Calculated properties

BaSnS₂ (barium tin sulfide) (space group R3̄m)
functional: PBE0
theoretical band gap: 2.7 eV
observed: BaSnS2 (monoclinic, P21/c): band gap = 2.4 eV

Sr3ZnO4 (space group Pm-3m)
functional: MACE-MPA-0+D3(BJ) (machine-learned potential)
bulk modulus: 99 GPa

Li₄MgZnSiGeO₈ (space group Pm)
functional: PBEsol
theoretical smallest direct gap: 3.808 eV

La-Ga compound LaGa₂ (space group P6/mmm)
functional: AM05
volume: 23 Å³ per atom
observed: volume = 23.72 Å³/atom (293 K, diffraction)

cubic Ag₂O, -0.8% biaxial strain parallel to (001)
functional: PBE
volume: 19 Å³ per atom
observed: unstrained Ag2O (Pn-3m): volume = 17.50 Å³/atom (diffraction)

CdMg₄S₅ (cadmium magnesium sulfide) (space group R3m)
functional: MACE-MPA-0 (machine-learned potential)
volume: 24 Å³ per atom

PtTe₂ (platinum telluride) (space group P3̄m1)
functional: LDA
bulk modulus: 74 GPa

Nb₂CSi (space group R3̄m)
functional: r2SCAN
density: 6.603 g/cm³
mean distance to the nearest neighbour: 2.328 Å
lattice constant a: 3.204 Å
lattice constant c: 19.17 Å
mean distance from the Nb site to its 3 nearest neighbours: 2.191 Å

Sb₂Te₃, atomically thin sheet, +0.8% uniaxial strain along the shortest lattice vector
functional: LDA
ionization potential: 5.1 eV

Co-Ag compound CoAg (space group P6̄m2), -3.6% uniaxial strain parallel to [112̄0]
functional: EAM (force field)
volume: 14 Å³ per atom

AlTiO3 (space group P3m1)
functional: PBE
remark: doubtful
density of states within about 0.2 eV of the Fermi level: 0.225 states/eV per atom
spin polarisation near the Fermi level: 94.43 %

CdZnAsI (space group R3m)
functional: PBEsol+D3
bulk modulus: 36 GPa

ZrGeO₄ (space group Cmmm), ε = +3% along [100], all other strain components zero
functional: PBEsol
lowest optical phonon at the zone centre (negative if imaginary): 145.7 cm⁻¹

ZB InP, -0.5% uniaxial strain parallel to [110]
functional: Vashishta (force field)
lowest optical phonon at the zone centre (negative if imaginary): 321.3 cm⁻¹

Sr₂MgReS₆ (strontium magnesium rhenium sulfide) (space group Fm3̄m), starting from the I4/mmm structure
functional: PBEsol
theoretical band gap: 0.0 eV

quartz (SiO₂) (space group P3₂21)
functional: PBE+D3(BJ)
elastic constant C33: 104.6 GPa
elastic constant C44: 56.52 GPa
Poisson's ratio (Hill average): 0.092
longitudinal speed of sound in a polycrystal: 5.913 km/s
transverse speed of sound in a polycrystal: 3.964 km/s
elastic Debye temperature: 553.1 K
observed: C33 = 107.2 GPa (alpha quartz, single crystal), C44 = 57.9 GPa (α-quartz, 298 K, constant electric field), Poisson's ratio = 0.08 (α-quartz, isotropic average), longitudinal speed of sound = 5970 m/s, or 5.97 km/s (quartz, mean over crystal orientations), transverse speed of sound = 4.09 km/s (295 K, Voigt-Reuss-Hill average of measured elastic constants), Debye temperature = 572 K (α, calorimetric, from low-temperature specific heat)

Sb₂STe₂, atomically thin sheet, +1.2% in-plane biaxial strain
functional: PBE
electron affinity: 4.5 eV

PtNi₃GeSi₃ (space group Pm), -1% biaxial strain parallel to (001)
functional: PBEsol
longest distance from Ni to its first shell of neighbours: 2.823 Å
strain normal to the (001) plane: 1.037 %

cubic SrF2 (space group Fm-3m)
functional: r2SCAN
theoretical band gap: 7.4 eV

In3Al3P4As2 (space group Cm)
functional: PET-OMat-S+D3(BJ) (machine-learned potential)
bulk modulus: 71 GPa

Rb₃CrBr₆ (rubidium chromium bromide) (space group I4/mmm)
functional: AM05
largest spin moment on one atom: 2.895 μB

zinc-blende GaAs (space group F-43m), at 4 GPa
functional: PBEsol
volume: 22 Å³ per atom
observed: GaAs (F-43m) at ambient pressure: volume = 22.59 Å³/atom (diffraction)

TiF₃ (titanium fluoride), atomically thin sheet, +2% in-plane biaxial strain
functional: r2SCAN
electron affinity: 4.9 eV

Fe7NiB4 (space group Amm2)
functional: PBE
longest distance from Fe to its first shell of neighbours: 2.706 Å

Fe-Co compound Fe₅Co₂ (space group Fmmm)
functional: PBE
volume: 11 Å³ per atom

ZrTiN (zirconium titanium nitride) (space group Pmn2₁)
functional: PET-OMat-S (machine-learned potential)
volume: 14 Å³ per atom

Nb₂CN (space group P3̄m1), P3̄m1 ordered phase, 8% dissimilar pairs
functional: PW91
density of states within about 0.4 eV of the Fermi level: 0.392 states/eV per atom

YInGa₂O₆ (yttrium indium gallium oxide) (space group R3), constrained to the ScInGa₂O₆ lattice
functional: PBEsol
remark: without LO-TO splitting
highest zone-center phonon frequency: 683 cm⁻¹

Ta3IrSi4 (space group Pm)
functional: PBEsol
volume: 15 Å³ per atom

PdSi₂ (palladium silicide) (space group I4/mcm)
functional: PBEsol
remark: without LO-TO splitting
highest zone-center phonon frequency: 391 cm⁻¹

cubic BaZrO₃ (space group Pm3̄m)
functional: PBE
remark: without LO-TO splitting
highest zone-center phonon frequency: 469 cm⁻¹
observed: highest zone-centre phonon = 516 cm⁻¹ (cubic perovskite, single crystal, infrared reflectivity with Kramers-Kronig analysis)

Rb₂NiTe₂ (rubidium nickel telluride) (space group Immm)
functional: r2SCAN+rVV10
formation energy: -0.8 eV per atom